With r2SCAN+U, we obtain for Cr3Ta8O24 (P2/m) a volume per atom of 12 Å³ per atom.
With r2SCAN meta-GGA, we obtain for Sc3Hf2N4 (C2/m) an E_form of -1.9 eV/atom.
With r2SCAN+rVV10, we obtain for Ti5Mo3 (C2/m) (wavelength: 633, thickness: 10) a minimum plasma energy over polarizations of 3.25 eV, a plasma frequency anisotropy ω_p,mid/ω_p,max along the principal axes of 0.96, a R at 633 nm of 58 %, a quasi-static Q_LSPR (−ε_1/ε_2) at 633 nm of 0.22, a lightness in CIE L*a*b* colour space of 78 and a CIELAB red–green component of 2.
With r2SCAN, harmonic, we obtain for calcium cyanamide (R-3m) a lowest zone-centre optical mode frequency calculated with r2SCAN (negative if imaginary) of 249 cm-1, a r2SCAN wavenumber of the highest optical mode at Γ excluding the non-analytical term of 2070 cm-1, an ω_min at cell-doubling q-points (r2SCAN, negative if imaginary) of 36 cm-1, a frequency of the most unstable phonon mode from r2SCAN (negative, or 0 if all modes are stable) of 0 cm-1, a r²SCAN maximum phonon frequency ω_max of 2222 cm-1 and an average phonon frequency ⟨ω⟩ calculated with r2SCAN of 550 cm-1. In experiments on it, the highest zone-centre phonon is 2031 cm⁻¹ (powder, IR absorption).
With r2SCAN, for the best-conducting or the mean polarisation, we obtain for Pt5Cu2Sn (P4/mmm) (remark: above a zero of ε1 at 4.78 eV that is too damped to count) a lowest plasmon energy for the electric field along the most conductive direction or averaged over directions of 20.26 eV.
With r2SCAN meta-GGA, we obtain for Cu3Ga (P63/mmc) a plasma energy ħω_p (r2SCAN) of 8.23 eV, a r2SCAN resistivity of a square wire of width 8 nm at 300 K of 12.6 uOhm cm, a phonon-limited resistivity at 77 K from the Ziman formula (r2SCAN) of 0.80 uOhm cm, a Drude mean free time of electrons at 300 K from the r2SCAN functional of 14.6 fs, a r2SCAN phonon-limited TCR at 300 K of 0.358 % per K and a ratio of the largest to the smallest principal resistivity calculated with r2SCAN of 1.41.
With r2SCAN+rVV10, we obtain for a (111) slab of Ba3ZnO4 (Pnma) (remark: perhaps lowered by a distortion) a surface energy per unit area of 0.7 J/m2.
Calculations on a (110) slab of iron mononitride (F-43m) with r2SCAN meta-GGA yield a surface energy per unit area of 1.7 J/m2.